Simulation summary

Sn2Ge2Se3Te (Pm), +1.5% uniaxial strain along [010] by HSE -> calculated E$_{gap}$ 0.91 eV
chalcopyrite magnesium silicon nitride by PBEsol0 -> calculated E$_{gap}$ 5.38 eV; vs lab value: MgSiN2 (wurtzite-type superstructure, orthorhombic, Pna21): band gap 5.6 eV (powder, X-ray absorption and emission spectroscopy)
YCuIn$_{3}$ (No. 107) by HSEsol -> calculated E$_{gap}$ 0.00 eV
NaLiCuPS$_{4}$ (No. 82) by HSE -> calculated E$_{gap}$ 3.23 eV